Simulation summary

1. hcp silver(0001) slab in P63/mmc, no. 194, thickness t = 9.6 Å: DFT (r2SCAN) WF 4.41 eV [lab value: Ag (phase not stated): work function 4.64 eV (one particular crystal face)]
2. HfZrS4 in P2/m, sheet, 3 layers: DFT (LDA) computed minimum vertical band gap 0.857 eV
3. orthorhombic ScGaAlN3 in Imm2, no. 44, neutral Ga vacancy (V_Ga), supercell of 30 atoms: r2SCAN+rVV10 (remark: doubtful: the moment doesn't fit the electron count, so bands are partly filled on this k-mesh) computed widest DOS gap near the Fermi level E_F 2.059 eV, computed E_gap (HOMO-LUMO) 0.000 eV
4. monoclinic yttrium niobate (YNbO4) in P2/c, no. 13, neutral H interstitial defect (H_i), 24-atom supercell, elemental reference states: PET-OMat-S (machine-learned potential) E_f 0.95 eV
5. triclinic Sc2YInAl2N6 in P1, no. 1, neutral In-on-Sc antisite defect (In_Sc) (site 1 of 2), 36-atom supercell, elemental reference states: PET-OMat-S (machine-learned potential) E_f 3.63 eV
6. orthorhombic CoNiSi2 in Pmm2, no. 25: DFT (PBEsol) unit-cell parameter a 2.866 Å, lattice parameter b 3.290 Å, c 4.705 Å
7. orthorhombic SnSiO4 in P21212, no. 18: DFT (PBEsol) enthalpy of formation -2.14 eV per atom
8. hexagonal TaNbC2 in P-6m2, no. 187: DFT (PBEsol) unit-cell parameter a 3.024 Å, c 5.715 Å, density ρ 10.93 g/cm3, mean nearest-neighbor separation 2.255 Å, minimum distance between any two atoms 2.254 Å
9. monoclinic HfTi3O8 in Cm, no. 8, N dopant on an O site (N_O) (site 1 of 8), 1 out of 24: DFT (r2SCAN) total spin magnetic moment of the cell 1 μB, highest spin moment of any atom 0.564 μB
10. rhombohedral Hf4CN3(11-20) slab in R-3m, no. 166, thickness t = 6.4 Å: PET-MAD-S 1.6 (machine-learned potential) specific surface energy 3.13 J m-2
11. In2Ga2AsP3 in Fmm2: PET-OMat-S (machine-learned potential) atomic volume 24.3 Å3/atom
12. RuNbO4 in Cmmm, neutral Ru vacancy, 24-atom cell, from the pure elements: DFT (PBE) (remark: doubtful: it includes the strain energy of another functional's geometry) E_f 0.59 eV
13. GeSi3 in Pmma, (110) surface, 4.1 Å film, hydrogen-capped: DFT (PBEsol) computed minimum vertical band gap 2.859 eV
14. B2NP in R3m, neutral P vacancy, 52-atom cell, from the pure elements: DFT (r2SCAN) E_f 2.41 eV
15. orthorhombic In3Ga2P3As2(010) slab in Imm2, no. 44, thickness t = 4.0 Å: PBE0 computed minimum vertical band gap 2.852 eV
16. HfO2, (100) film, about 10 Å thick, with Se for the outermost O: DFT (PBE) IP 5.29 eV
17. full-Heusler Co2FeSi(110) slab, thickness t = 7.8 Å: DFT (PBEsol) WF 4.95 eV
18. rhodium germanide (RhGe), (100) film, ~9 Å thick, outermost Ge replaced by As: DFT (PBE) D(E) averaged from about 0.2 eV below to about 0.2 eV above E_F 0.617 states/eV per atom
19. galena (PbS) in Fm-3m, (001) surface, 5.9 Å film: DFT (LDA) computed energy gap 1.55 eV [lab value: bulk PbS (cubic, Fm-3m): band gap 0.41 eV (298 K)]
20. trigonal CoNi3Ag4Cu8 in P3m1, no. 156: PET-OMat-S (machine-learned potential) elastic constant C44 39.30 GPa, highest Γ-point phonon frequency of the simulation cell 270.9 cm^-1, excess enthalpy over a mechanical mixture of P3m1 CoAgCu2 and P3m1 NiAgCu2 7.551 meV/atom, Poisson's ratio (Voigt–Reuss–Hill average) 0.342, polycrystalline longitudinal sound velocity 4.610 km s⁻¹, polycrystalline shear wave velocity 2.262 km s⁻¹
21. monoclinic HfTiN2 in C2/m, no. 12: DFT (LDA) D(E) averaged from about 0.4 eV below to about 0.4 eV above E_F 0.387 states/eV per atom
22. triclinic VTaNbC3 in P-1, no. 2, neutral C vacancy (Vac_C) (next to 2 Nb, 1 Ta and 3 V), 24-atom supercell, elemental reference states: DFT (r2SCAN) (remark: doubtful: it includes the strain energy of another functional's geometry) E_f -0.03 eV
23. cobalt disilicide (CoSi2), (111) film, ~9 Å thick, outermost Si replaced by Ti: DFT (PBE) D(E) averaged from about 0.2 eV below to about 0.2 eV above E_F 0.805 states/eV per atom
24. hexagonal CoFe(11-20) slab in P-6m2, no. 187, thickness t = 3.6 Å: DFT (PBEsol) WF 4.26 eV
25. trigonal CdSiCS in P3m1, no. 156: RPBE+D3 (remark: doubtful: it includes the strain energy of another functional's geometry) enthalpy of formation 0.01 eV per atom
26. TiInO3 in R3c: RPBE net magnetization 0.15 μ_B/atom
27. tetragonal Pb2MoWO8 in I-4, no. 82: HSE06@PBE computed energy gap 4.01 eV
28. hcp hafnium: PET-OMAD-S (machine-learned potential) atomic volume 21.7 Å3/atom [lab value: volume 22.35 Å³/atom (diffraction)]
29. monoclinic AlCu in C2/m, no. 12: DFT (PBE) atomic volume 13.7 Å3/atom
30. tetragonal Ti5AlI2 in I4/mmm, no. 139: optB88-vdW computed energy gap 0.00 eV
31. tin antimonide (SnSb), (100) film, ~9 Å thick, outermost Sn replaced by Pb: DFT (PBE) D(E) averaged from about 0.2 eV below to about 0.2 eV above E_F 0.396 states/eV per atom
32. In5Sb3 in I4/mmm: PET-OMAD-S (machine-learned potential) elastic constant C44 6.00 GPa, highest Γ-point phonon frequency of the simulation cell 115.3 cm^-1, Poisson's ratio (Voigt–Reuss–Hill average) 0.406, polycrystalline longitudinal sound velocity 2.832 km s⁻¹, polycrystalline shear wave velocity 1.129 km s⁻¹, Debye temperature derived from elastic moduli 128.3 K